* cubic BaCl2, +1.5% axial strain along [001] at fixed cross-section: DFT (LDA) (remark: without LO-TO splitting) maximum zone-center phonon frequency (no LO-TO splitting) 172 cm⁻¹
* Ag2TaNbO6 in P4/mmm, on the lattice of K2TaNbO6: SevenNet-0 (machine-learned potential) (remark: without LO-TO splitting) maximum zone-center phonon frequency (no LO-TO splitting) 850 cm⁻¹
* trigonal Mg3Co5O8 in P3m1: rigid-ion Morse (force field) (remark: not the ground state; without LO-TO splitting) maximum zone-center phonon frequency (no LO-TO splitting) 668 cm⁻¹
* Ta2O5 in P21/m, on the lattice of V2O5: PBE+D3(BJ) (remark: without LO-TO splitting) maximum zone-center phonon frequency (no LO-TO splitting) 981 cm⁻¹
* tetragonal Ge2ZrNbO6 in P4/mmm: SevenNet-l3i5 (machine-learned potential) (remark: without LO-TO splitting) maximum zone-center phonon frequency (no LO-TO splitting) 742 cm⁻¹
* tetragonal ordered Sc0.75Ga0.25N in P4/mmm, cell parameters taken from Sc3InN4: DFT (PBEsol) (remark: without LO-TO splitting) maximum zone-center phonon frequency (no LO-TO splitting) 609 cm⁻¹
* rhombohedral SbBP2 in R3m: PET-OMat-S (machine-learned potential) (remark: without LO-TO splitting) maximum zone-center phonon frequency (no LO-TO splitting) 620 cm⁻¹
* tetragonal Cu2ZnPbS4 in I-42m: PET-OMAD-S (machine-learned potential) (remark: without LO-TO splitting) maximum zone-center phonon frequency (no LO-TO splitting) 310 cm⁻¹
* ordered In0.5Ga0.5S, 2D form, cell parameters taken from InGaSe2: PET-OMat-S (machine-learned potential) (remark: without LO-TO splitting) maximum zone-center phonon frequency (no LO-TO splitting) 273 cm⁻¹
* orthorhombic PbCuOS in Pmmm: SevenNet-0 (machine-learned potential) (remark: without LO-TO splitting) maximum zone-center phonon frequency (no LO-TO splitting) 371 cm⁻¹
* LaCuOSe in P4/nmm, -1.5% biaxial strain in the (110) plane: DFT (PBEsol) (remark: without LO-TO splitting) maximum zone-center phonon frequency (no LO-TO splitting) 457 cm⁻¹
* NiFe2Co in I4/mmm: MACE-MPA-0 (machine-learned potential) (remark: without LO-TO splitting) maximum zone-center phonon frequency (no LO-TO splitting) 223 cm⁻¹
* Lu2InGaO6 in P-6m2: DFT (PBEsol) (remark: without LO-TO splitting) maximum zone-center phonon frequency (no LO-TO splitting) 683 cm⁻¹
* In2GaAlSe6 in Cm: SevenNet-0 (machine-learned potential) (remark: without LO-TO splitting) maximum zone-center phonon frequency (no LO-TO splitting) 276 cm⁻¹
* breithauptite (NiSb): DFT (LDA) (remark: without LO-TO splitting) maximum zone-center phonon frequency (no LO-TO splitting) 267 cm⁻¹
* CdZnSeTe in R3m, -2.4% biaxial strain in the (10-10) plane: DFT (PBE) (remark: without LO-TO splitting) maximum zone-center phonon frequency (no LO-TO splitting) 193 cm⁻¹
* ordered W0.5Mo0.5Se2, 2D form, under an in-plane biaxial strain of +2%: Stillinger-Weber (force field) (remark: without LO-TO splitting) maximum zone-center phonon frequency (no LO-TO splitting) 392 cm⁻¹
* GaTe, 2D form, under an in-plane biaxial strain of -0.75%: DFT (PBE) (remark: without LO-TO splitting) maximum zone-center phonon frequency (no LO-TO splitting) 278 cm⁻¹
* Ge5Si3 in P3m1, -2.4% uniaxial strain along [0001]: Tersoff (force field) (remark: without LO-TO splitting) maximum zone-center phonon frequency (no LO-TO splitting) 507 cm⁻¹
* HgZnS2 in P3m1, on the lattice of HgZnSe2: Stillinger-Weber (force field) (remark: without LO-TO splitting) maximum zone-center phonon frequency (no LO-TO splitting) 386 cm⁻¹
* rhombohedral LuGaAl2O6 in R3: MACE-MPA-0+D3(BJ) (machine-learned potential) (remark: without LO-TO splitting) maximum zone-center phonon frequency (no LO-TO splitting) 700 cm⁻¹
* TiS2 in P-3m1, +2.4% biaxial strain in the (0001) plane, other dimensions held: DFT (LDA) (remark: without LO-TO splitting) maximum zone-center phonon frequency (no LO-TO splitting) 369 cm⁻¹
* tetragonal CoNi3Ge8 in P4/mmm: SevenNet-l3i5 (machine-learned potential) (remark: without LO-TO splitting) maximum zone-center phonon frequency (no LO-TO splitting) 240 cm⁻¹
* In6N5P in Cm: GFN1-xTB (tight binding) (remark: without LO-TO splitting) maximum zone-center phonon frequency (no LO-TO splitting) 438 cm⁻¹
* zinc-blende CdTe in F-43m, on the lattice of HgTe: AM05 (remark: without LO-TO splitting) maximum zone-center phonon frequency (no LO-TO splitting) 135 cm⁻¹ [observed: unstrained CdTe (F-43m): highest zone-centre phonon 141 cm⁻¹ (Raman scattering)]
* trigonal ordered W0.5Mo0.5S0.75Se1.25 in P3m1, at p = 4 GPa: PBE+D3(BJ) (remark: without LO-TO splitting) maximum zone-center phonon frequency (no LO-TO splitting) 446 cm⁻¹
* B2 ZrRu in Pm-3m: DFT (PBEsol) (remark: without LO-TO splitting) maximum zone-center phonon frequency (no LO-TO splitting) 192 cm⁻¹
* rhombohedral ZnGeN2 in R3m: PBE+D3(BJ) (remark: without LO-TO splitting) maximum zone-center phonon frequency (no LO-TO splitting) 762 cm⁻¹ [observed: ZnGeN2 (Pna21): highest zone-centre phonon 785.9 cm⁻¹ (single crystal, polarized micro-Raman)]
* tetragonal Sr2SnNbO6 in P4/mmm: SevenNet-0 (machine-learned potential) (remark: without LO-TO splitting) maximum zone-center phonon frequency (no LO-TO splitting) 617 cm⁻¹
* cubic BaF2 in Fm-3m, (110) plane strained biaxially by -1%: MACE-MPA-0 (machine-learned potential) (remark: without LO-TO splitting) maximum zone-center phonon frequency (no LO-TO splitting) 247 cm⁻¹ [observed: unstrained BaF2 (fluorite, Fm-3m): highest zone-centre phonon 240.9 cm⁻¹ (single crystal, 300 K, Raman spectroscopy)]
* YGaN2 in P4/mmm: PET-MAD-S 1.6 (machine-learned potential) (remark: without LO-TO splitting) maximum zone-center phonon frequency (no LO-TO splitting) 559 cm⁻¹
* rhombohedral Pb2Au3Sb3O8 in R32: SevenNet-0 (machine-learned potential) (remark: without LO-TO splitting) maximum zone-center phonon frequency (no LO-TO splitting) 362 cm⁻¹